First-principles data

Q: What does r2SCAN give for InGa3Al2As6 (Pm, #6)?
A: The mean atomic volume is 24 A^3/atom.

Task: estimate the PET-OMAD-S+D3(BJ) (machine-learned potential) result for AgAlSSe (Cc, #9).
Answer: mean atomic volume 21 A^3/atom

Task: estimate the PBEsol result for MnCo3 (Pm-3m, #221).
Answer: mean atomic volume 10 A^3/atom

Task: estimate the PBE+D3(BJ) result for ordered In0.5Ga0.25Al0.25Sb0.375As0.625 (Amm2, #38).
Answer: mean atomic volume 28 A^3/atom

Task: estimate the RPBE result for ilmenite-type KSbO3.
Answer: mean atomic volume 17 A^3/atom
In the lab, KSbO3 (R-3) shows a volume of 15.11 Å³/atom (diffraction).

Task: estimate the PET-OMat-S (machine-learned potential) result for K2LiP (Cmcm).
Answer: mean atomic volume 29 A^3/atom

Q: What does PET-OMAD-S (machine-learned potential) give for Cd4Te3Se (P-43m)?
A: The mean atomic volume is 33 A^3/atom.

Q: What does PBEsol give for BaTe3 (P-421m)?
A: The mean atomic volume is 33 A^3/atom.